Simulation summary

brannerite UTi2O6 by r2SCAN+U (remark: the magnetic order is undecided) → largest atomic moment 1.68 μB, magnetisation 0.21 T, lead of parallel spins over the best other order 0.0 meV per magnetic atom
NpRh4As3 (neptunium rhodium arsenide) in P4/mmm by DFT-PBE → largest atomic moment 3.82 μB, magnetisation 0.00 T, size of the spin polarisation at Fermi level 0.0 %, lead of parallel spins over the best other order 0.0 meV per magnetic atom
FeSbS3 in Pm by r2SCAN+rVV10 → largest atomic moment 3.35 μB, magnetisation 0.00 T, lead of parallel spins over the best other order -449 meV per magnetic atom
Cs2NaCmCl6 in Fm-3m by DFT (r2SCAN) (remark: the magnetic order is undecided) → largest atomic moment 6.66 μB, magnetisation 0.25 T, lead of parallel spins over the best other order 0.0 meV per magnetic atom
hexagonal Gd2O2S in P-3m1 by DFT (r2SCAN) → largest atomic moment 6.86 μB, magnetisation 0.00 T, lead of parallel spins over the best other order -6 meV per magnetic atom [experiment: ordered moment = 6.78 μB (powder, for Gd, 1.8 K, magnetisation plateau above 12 T)]
Fe-Al compound Fe3Al2 in R-3m by DFT (r2SCAN) → largest atomic moment 2.78 μB, magnetisation 1.00 T, size of the spin polarisation at Fermi level 27 %
silver hollandite (AgMn4O8) by r2SCAN+U → largest atomic moment 2.92 μB, magnetisation 1.10 T, size of the spin polarisation at Fermi level 100 %, lead of parallel spins over the best other order 26 meV per magnetic atom
Hf-Ni-Ir compound HfNi4Ir in F-43m by DFT (r2SCAN) → largest atomic moment 0.43 μB, magnetisation 0.25 T, size of the spin polarisation at Fermi level 32 %, lead of parallel spins over the best other order 20 meV per magnetic atom